First-principles data

When a Pt dopant on a Li site (Pt_Li) (next to 1 As, 3 Li and 2 Sb) in Cs2Li4AsSb in Pmm2, no. 25 (1 in every 16 substituted) is calculated with r²SCAN+rVV10 (remark: doubtful), the calculated widest gap near the Fermi level is 0.421 eV.

When an In dopant on a Sn site (In_Sn) (site 2 of 2) in SnTaO3 in C2, no. 5 (1 in every 6 substituted) is calculated with HSE06 (remark: doubtful), the calculated widest gap near the Fermi level is 0.200 eV, the net spin moment of the cell is 0.001 μB and the largest spin moment on one atom is 0.000 μB.

We ran optB88-vdW on SrW2O6 in C2/m (remark: doubtful) and found that its calculated widest gap near the Fermi level is 1.623 eV.

We ran r2SCAN on KAgRuCl6 in P312 and found that its calculated widest gap near the Fermi level is 1.232 eV and its calculated gap between filled and empty levels is 0.000 eV.

When a Ti dopant on a Ge site (Ti_Ge) in magnesium orthogermanate (Mg2GeO4) in I41/amd, no. 141 (1 in every 4 substituted) is calculated with HSE06, the calculated widest gap near the Fermi level is 5.582 eV and the calculated gap between filled and empty levels is 5.582 eV. Measurements on Mg2GeO4 (spinel, Fd-3m) find an optical gap of 5.1 eV (film, spectroscopic ellipsometry).

We ran WC on rock-salt rubidium bromide in Fm-3m, no. 225 and found that its calculated widest gap near the Fermi level is 4.233 eV and its calculated gap between filled and empty levels is 4.233 eV. Experimentally, RbBr (Fm-3m) has a band gap of 7.4 eV (rocksalt).

We ran HISS on Ba2HfTe4 in P21/m, no. 11 and found that its calculated widest gap near the Fermi level is 2.531 eV and its calculated gap between filled and empty levels is 2.531 eV.

When Ge3Si in Pmmn is calculated with optB86b-vdW, the calculated widest gap near the Fermi level is 0.268 eV and the calculated gap between filled and empty levels is 0.268 eV.

We ran r2SCAN on a Sb dopant on a Sn site (Sb_Sn) in SnGeSi3 in R-3m, no. 166 (1 in every 6 substituted) and found that its calculated widest gap near the Fermi level is 0.238 eV and its calculated gap between filled and empty levels is 0.000 eV.

When a Sc dopant on a Zn site (Sc_Zn) in zinc metagermanate ilmenite (1 in every 8 substituted) is calculated with HSE06, the calculated widest gap near the Fermi level is 4.089 eV and the calculated gap between filled and empty levels is 0.000 eV.

We ran DD-RSH-CAM+SOC on scheelite-type barium tungsten oxide and found that its calculated widest gap near the Fermi level is 8.361 eV and its calculated gap between filled and empty levels is 8.361 eV.

We ran r2SCAN on Mg3ZnSi4N8 in P1, no. 1 and found that its calculated widest gap near the Fermi level is 4.342 eV and its calculated gap between filled and empty levels is 4.342 eV.

When a La dopant on a Sc site (La_Sc) (site 3 of 4) in Y2Sc4O9 in Cm, no. 8 (1 in every 8 substituted) is calculated with HSE06, the calculated widest gap near the Fermi level is 5.393 eV and the calculated gap between filled and empty levels is 5.393 eV.

When W3Mo2S7Se3 in Cm, no. 8 is calculated with HSE06+D3(BJ), the calculated widest gap near the Fermi level is 1.473 eV and the calculated gap between filled and empty levels is 1.473 eV.

When an In dopant on a Sn site (In_Sn) in distrontium stannate (Sr2SnO4) in Pbam, no. 55 (1 in every 4 substituted) is calculated with HSE06, the calculated widest gap near the Fermi level is 3.340 eV, the calculated gap between filled and empty levels is 0.081 eV, the net spin moment of the cell is 1 μB and the largest spin moment on one atom is 0.179 μB. In experiments on undoped Sr2SnO4 (Cmce), the optical gap is 4.6 eV (roughly, at an unstated temperature, by optical absorption).

We ran HISS on Cs3As2Cl9 in P-3m1, no. 164 and found that its calculated widest gap near the Fermi level is 3.795 eV and its calculated gap between filled and empty levels is 3.795 eV.

When La2NiPtO6 in P21/c, no. 14 is calculated with HISS, the calculated widest gap near the Fermi level is 4.417 eV, the calculated gap between filled and empty levels is 4.417 eV and the largest spin moment on one atom is 1.752 μB.

We ran DD-r²SCANH on Tl substituting for Cd in Cu2CdSiS4 in I-42m (1 in 5) and found that its calculated widest gap near the Fermi level is 1.235 eV, its calculated gap between filled and empty levels is 0.896 eV, its net spin moment of the cell is 1 μB and its largest spin moment on one atom is 0.201 μB. Experiment gives undoped Cu2CdSiS4 (wurtz-stannite, Pmn21) a band gap of 2.45 eV (300 K, indirect).

When Cd4Hg2S5Te in C222 is calculated with GW (G0W0 from r²SCAN), the calculated widest gap near the Fermi level is 1.094 eV and the calculated gap between filled and empty levels is 1.094 eV.

We ran HSE12s on Cu2HgSiS4 in Pmn21, no. 31 and found that its calculated widest gap near the Fermi level is 1.936 eV and its calculated gap between filled and empty levels is 1.936 eV.

When a Br dopant on a Se site (Br_Se) (next to 3 Cd and 1 Hg) in Cd2Hg2SSe3 in R3m, no. 160 (1 in every 12 substituted) is calculated with HSE06, the calculated widest gap near the Fermi level is 0.288 eV and the calculated gap between filled and empty levels is 0.000 eV.

When a neutral S monovacancy (V_S) (next to 2 La and 4 Tl) in LaTl5S4 in P-1, no. 2 (supercell of 30 atoms) is calculated with HSE06, the calculated widest gap near the Fermi level is 1.082 eV and the calculated gap between filled and empty levels is 0.110 eV.

When a neutral Se monovacancy (V_Se) in IrGeSe in P-1, no. 2 (supercell of 36 atoms) is calculated with HSE06, the calculated widest gap near the Fermi level is 0.492 eV and the calculated gap between filled and empty levels is 0.492 eV.

When a Ti dopant on a Mg site (Ti_Mg) in wurtzite magnesium telluride in P63mc, no. 186 (1 in every 24 substituted) is calculated with r²SCANh (remark: doubtful), the calculated widest gap near the Fermi level is 2.439 eV. When undoped MgTe (β, wurtzite, P63mc) is measured, the band gap is 3.49 eV (direct).